Simulation summary

| formula | symmetry | system | method | result | expt. |
|---|---|---|---|---|---|
| GeO2 | C2/m | +1% uniaxial strain along [001] | r²SCAN | theoretical lowest direct band-gap energy E_dir 4.372 eV | unstrained GeO2 (rutile, P42/mnm): band gap 4.68 eV (10 K, optical absorption) |
| CsRbPtC2 | P3m1, #156 | - | LDA | theoretical lowest direct band-gap energy E_dir 1.206 eV | - |
| Y3Sc2GaN6 | Pmm2 | on the lattice of Y3Sc2InN6 | vdW-DF-cx | theoretical lowest direct band-gap energy E_dir 0.365 eV | - |
| LiTaS3 | Pnma, #62 | - | HSE06 | theoretical lowest direct band-gap energy E_dir 1.337 eV | - |
| Na3AlF6 | I4/mmm, #139 | at a pressure of 10 GPa | AM05 | theoretical lowest direct band-gap energy E_dir 5.778 eV | - |
| ordered Hf0.5Ti0.5S1.5Se0.5 | Pm, #6 | - | r²SCAN+D3(BJ) | theoretical lowest direct band-gap energy E_dir 0.490 eV | - |
| BaYAgSe3 | Cmcm, #63 | under biaxial strain of -1% in the (001) plane | HSE06 | theoretical lowest direct band-gap energy E_dir 2.423 eV | - |
| AgAlO2 | P63/mmc, #194 | applied [0001]–[11-20] shear of +6.75% | r²SCAN | theoretical lowest direct band-gap energy E_dir 3.012 eV | - |
| LiTiRhGe | F-43m, #216 | constrained to the LiHfRhGe lattice | DD-r²SCANH | theoretical lowest direct band-gap energy E_dir 1.952 eV | - |
| BaCuPS4 | I-4, #82 | - | PBEsol | theoretical lowest direct band-gap energy E_dir 1.986 eV | - |
| Pb2ScNbO6 | C2/m, #12 | - | M06-SX | theoretical lowest direct band-gap energy E_dir 3.709 eV; median ħω of optical transitions 7.310 eV | Pb2ScNbO6 (alloy, Pm-3m): band gap 3.2 eV (optical absorption edge) |
| SbSeCl | P63mc, #186 | - | DSH | theoretical lowest direct band-gap energy E_dir 1.747 eV | - |
| BeCd6Se5Te2 | R3m | - | HSE06 | theoretical lowest direct band-gap energy E_dir 0.852 eV | - |
| In5AlP4As2 | P3m1, #156 | - | r²SCAN | theoretical lowest direct band-gap energy E_dir 0.750 eV | - |
| CaSnO3 | I4/mcm, #140 | constrained to the SrSnO3 lattice | revTPSS | theoretical lowest direct band-gap energy E_dir 2.008 eV | - |
| NaAs3O4I2 | Amm2, #38 | at a pressure of 4 GPa | HSE06 | theoretical lowest direct band-gap energy E_dir 1.983 eV; hole eff. mass (directional harmonic avg.) 0.487 m_e | - |